DFT results

## Ba1 O6 Sr1 Ti2 (space group Amm2, #38)
DFT (LDA) results
calculated largest E$_{g}$ near the Fermi energy: 1.762 eV
calculated energy of the lowest unoccupied state relative to the highest occupied state: 1.762 eV
experiment: Ba0.5Sr0.5TiO3 (alloy, Pm-3m): optical gap = 3.05 eV (film, spin-coated at 5500 rpm on Si, annealed at 850 C, Tauc plot from reflectance)

## Sc2Ti2O7 (space group C2/m)
DFT (PBE) results
calculated largest E$_{g}$ near the Fermi energy: 3.705 eV
calculated energy of the lowest unoccupied state relative to the highest occupied state: 3.705 eV

## Al2 Ga2 N1 P3 (space group C2, #5)
DFT (PBE) results
calculated largest E$_{g}$ near the Fermi energy: 0.984 eV
calculated energy of the lowest unoccupied state relative to the highest occupied state: 0.984 eV

## C2 Si1 Sn1 (space group P3m1, #156), Sn-site Pb (site 2 of 3), sublattice concentration 1/9
HSE03 results
calculated largest E$_{g}$ near the Fermi energy: 1.791 eV
calculated energy of the lowest unoccupied state relative to the highest occupied state: 1.791 eV

## Cr1 F2 (space group P2$_{1}$/c, #14), Cr-site Ag, -1.2% (100) epitaxial strain, dopant fraction 1/12
vdW-DF results
calculated largest E$_{g}$ near the Fermi energy: 0.455 eV
calculated energy of the lowest unoccupied state relative to the highest occupied state: 0.142 eV

## Cd1 O6 Zn5 (space group R3, #146), neutral O-site vacancy (site 2 of 4), simulation box of 24 atoms
DFT (PBEsol) results
calculated largest E$_{g}$ near the Fermi energy: 0.840 eV
calculated energy of the lowest unoccupied state relative to the highest occupied state: 0.840 eV

## Cd1 In4 O8 Zn1 (space group F$\bar{4}$3m, #216), neutral Zn self-interstitial, simulation box of 28 atoms
PBEsol+D3(BJ) results
calculated largest E$_{g}$ near the Fermi energy: 0.683 eV
calculated energy of the lowest unoccupied state relative to the highest occupied state: 0.000 eV

## Al3 Ga2 In1 N6 (space group P3m1, #156)
B3LYP results
calculated largest E$_{g}$ near the Fermi energy: 2.644 eV
calculated energy of the lowest unoccupied state relative to the highest occupied state: 2.644 eV

## Al1 B1 N2 (space group P3m1, #156)
DFT (PBEsol) results
calculated largest E$_{g}$ near the Fermi energy: 4.042 eV
calculated energy of the lowest unoccupied state relative to the highest occupied state: 4.042 eV

## Bi4 Ge1 Sn1 Te8 (space group P$\bar{1}$, #2)
DFT (r2SCAN) results
calculated largest E$_{g}$ near the Fermi energy: 0.756 eV
calculated energy of the lowest unoccupied state relative to the highest occupied state: 0.756 eV

## Mo3 Se4 Te4 W1 (space group P3m1, #156)
hybrid DFT (HSE06) results
calculated largest E$_{g}$ near the Fermi energy: 0.864 eV
calculated energy of the lowest unoccupied state relative to the highest occupied state: 0.864 eV

## Mg3 Pb3 S5 Se1 (space group P3m1, #156), Pb-site Ga (site 3 of 3), sublattice concentration 1/12
DFT (PBEsol) results
remark: doubtful: the moment doesn't fit the electron count, so bands are partly filled on this k-mesh
calculated largest E$_{g}$ near the Fermi energy: 0.221 eV
calculated energy of the lowest unoccupied state relative to the highest occupied state: 0.000 eV

## alpha-Si$_{3}$N$_{4}$, N-site S (site 1 of 4), sublattice concentration 1/16
HSE06+D3(BJ) results
calculated largest E$_{g}$ near the Fermi energy: 4.064 eV
calculated energy of the lowest unoccupied state relative to the highest occupied state: 0.603 eV
total magnetic moment per cell: 0.997 μB
maximum site-projected spin moment: 0.124 μB
experiment: undoped Si3N4 (P31c): optical gap = 5.6 eV (powder, diffuse reflectance edge)

## Mo1 S4 Se4 W3 (space group Pm, #6), neutral antisite Se on the W sublattice (site 1 of 3), simulation box of 24 atoms
GFN1-xTB (tight binding) results
calculated largest E$_{g}$ near the Fermi energy: 0.332 eV
calculated energy of the lowest unoccupied state relative to the highest occupied state: 0.303 eV

## BiGaO3 (space group R3c), N substituting for O, 16.7% N
DFT (PBE) results
calculated largest E$_{g}$ near the Fermi energy: 2.093 eV
calculated energy of the lowest unoccupied state relative to the highest occupied state: 0.040 eV

## Cd1 O6 Si2 Zn1 (space group R3, #146)
HSE06@PBE results
calculated largest E$_{g}$ near the Fermi energy: 4.807 eV
calculated energy of the lowest unoccupied state relative to the highest occupied state: 4.807 eV